compound; symmetry; case; lab value; functional; remark; result
Heusler FeCo2In; Fm-3m; -; -; DFT (PBE); doubtful; "density of states within about 0.2 eV of the Fermi energy 0.392 states/eV per atom; DOS spin polarization near E_F 7.68 %"
Ti2ZrBaO7; Imma, no. 74; -; -; DFT-LDA; -; direction-averaged hole mass m_h (harmonic mean) 0.745 m_e
Hg8S2Se3Te3; Pm, no. 6; cell parameters taken from Cd8S2Se3Te3; -; DFT (PBE); -; "average nearest-neighbor distance ⟨d_NN⟩ 2.673 Å; mean distance between the mercury site and the 4 closest atoms 2.729 Å"
cuprous oxide (Cu2O); Pn-3m, no. 224; -; shear modulus 10.3 GPa (Cu2O type, 293 K, Hill average from single-crystal elastic constants, ultrasonic pulse), Young's modulus 30.1 GPa, C11 121 GPa, C12 105 GPa, C44 13.6 GPa (cuprite, 293 K); r2SCAN meta-GGA; -; "modulus of rigidity (Hill average) 8.66 GPa; E_VRH 25.40 GPa; elastic stiffness constant C11 145.7 GPa; elastic stiffness constant C12 121.8 GPa; elastic stiffness constant C44 6.97 GPa"